Computed values

Calculations on tetragonal Nb5Ge3 with PBEsol yield a mass per unit volume of 8.692 g/cm³, a mean nearest-neighbor separation of 2.644 angstrom, a unit cell dimension a of 10.12 angstrom, a unit cell dimension c of 5.097 angstrom and an average first-shell bond length around the Nb site of 2.863 angstrom. When Nb5Ge3 (I4/mcm) is measured, the density is 8.55 g/cm³ (W5Si3 type, X-ray density) and a = 10.14, c = 5.15 Å (W5Si3 type, phase composition given as NbGe0.54). Calculations on ordered Ga0.5Al0.5Sb (space group P-4m2, no. 115) with PBE yield a mass per unit volume of 4.687 g/cm³, a mean nearest-neighbor separation of 2.695 angstrom, a unit cell dimension a of 4.404 angstrom, a unit cell dimension c of 6.215 angstrom and a mean distance d_avg of the 4 nearest atoms from the Sb site of 2.695 angstrom. With PBE, we obtain for body-centered cubic palladium a mass per unit volume of 11.45 g/cm³, a mean nearest-neighbor separation of 2.717 angstrom, a unit cell dimension a of 3.137 angstrom and a minimum pair distance r_min around Pd sites of 2.717 angstrom. When Pd (Fm-3m) is measured, the density is 12.02 g/cm³ (at STP). With PBEsol, we obtain for K2NiF4-type Ba2RuO4 (space group I4/mmm) a mass per unit volume of 7.094 g/cm³, a mean nearest-neighbor separation of 2.189 angstrom, a unit cell dimension a of 3.932 angstrom, a unit cell dimension c of 13.31 angstrom and a mean distance d_avg of the 7 nearest atoms from the Ba site of 2.754 angstrom. Measurements on it find a = 3.99, c = 13.43 Å (K2NiF4 type, powder, synthesised at 65 kbar and 1200 C, x-ray diffraction). Calculations on AuAgIn (space group P63/mmc, no. 194) with PBEsol yield a mass per unit volume of 12.63 g/cm³, a mean nearest-neighbor separation of 2.769 angstrom, a unit cell dimension a of 4.738 angstrom, a unit cell dimension c of 5.675 angstrom and a mean distance d_avg of the 11 nearest atoms from the Ag site of 2.943 angstrom. Calculations on La3Au4 (space group R-3, no. 148) with r2SCAN yield a mass per unit volume of 11.10 g/cm³, a mean nearest-neighbor separation of 3.031 angstrom, a unit cell dimension a of 14.11 angstrom, a unit cell dimension c of 6.271 angstrom and a mean distance d_avg of the 10 nearest atoms from the La site of 3.281 angstrom. When it is measured, a = 14.038, c = 6.225 Å (single crystal, 295 K, single-crystal X-ray diffraction). Calculations on LiTaO3 (space group R3c) (at 12 GPa) with PBEsol yield a mass per unit volume of 8.049 g/cm³, a mean nearest-neighbor separation of 1.910 angstrom and a mean distance d_avg of the 6 nearest atoms from the Ta site of 1.968 angstrom. Experiment gives LiTaO3 (R3c) at ambient pressure a density of 7450 kg/m³ (single crystal, trigonal 3m). With PBE, we obtain for Mg2ZnO3 (space group C2/c, no. 15) a mass per unit volume of 4.580 g/cm³, a mean nearest-neighbor separation of 2.119 angstrom, a unit cell dimension a of 5.245 angstrom, a unit-cell parameter b of 9.064 angstrom, a unit cell dimension c of 5.249 angstrom and an interaxial angle β in the conventional cell of 109.7 deg.